Simulation summary

Compound & Space group & Method & Remark & Total magnetic moment per atom [μ_B/atom] & measured \\
\hline
titanium cadmium lead boride (Ti10Cd2PbB16) & P3m1 & DFT-PBEsol & - & 0.00 & - \\
Mn2CoGe & Imm2 & DFT-r2SCAN & - & 0.00 & Mn2CoGe (F-43m): saturation moment per atom 0.7475 μB (polycrystal, 5 K, SQUID) \\
lutetium carbide (Lu3C) & P-3m1 & r2SCAN+D4 & the magnetic order is undecided & 0.15 & - \\
FeNiGa6 intermetallic & Pmn21 & r2SCAN+rVV10 & - & 0.00 & - \\